How well do first-principles methods describe Cu2MnAl Heusler alloy?

Debye temperature
- measured: 376 K (from elastic constants, from the elastic constants measured at 300 K by Michelutti et al.)
- measured: 330 K (calorimetric, low-temperature specific heat)
- calculated, r²SCAN: 402 K
- calculated, PBEsol, from the elastic constants: 352 K

Volume
- measured: 13.17 Å³/atom (diffraction)
- calculated, PBE0: 13.58 Å³/atom
- calculated, vdW-DF2: 13.93 Å³/atom
- calculated, r2SCAN0: 13.49 Å³/atom
- calculated, PET-OMat-S (machine-learned potential): 12.99 Å³/atom
- calculated, r²SCAN: 12.88 Å³/atom
- calculated, HSE06: 13.6 Å³/atom
- calculated, PBE: 13.04 Å³/atom
- calculated, revTPSS: 12.54 Å³/atom
- calculated, LAK: 13.52 Å³/atom
- calculated, MS2: 12.66 Å³/atom
- calculated, PBEsol: 12.47 Å³/atom
- calculated, BLYP: 13.61 Å³/atom
- calculated, rVV10: 13.11 Å³/atom
- calculated, LDA: 11.96 Å³/atom

Band gap
- measured: 0 eV (Heusler, metallic, no gap)
- calculated, PBE: 0.00 eV
- calculated, TM: 0.00 eV
- calculated, LDA: 0.00 eV
- calculated, PBEsol+DMFT: 0.00 eV
- calculated, TPSS: 0.00 eV
- calculated, PBEsol: 0.00 eV
- calculated, AM05: 0.00 eV
- calculated, r2SCAN+SOC: 0.00 eV
- calculated, HISS: 0.00 eV
- calculated, r²SCAN: 0.00 eV
- calculated, optB86b-vdW: 0.00 eV
- calculated, vdW-DF-C09: 0.00 eV
- calculated, OFR2: 0.00 eV
- calculated, HSE06: 0.00 eV

Young's modulus
- measured: 132.2 GPa (300 K, Hill average of the elastic constants measured by Michelutti et al.)
- calculated, PBEsol: 135 GPa
- calculated, r²SCAN: 142 GPa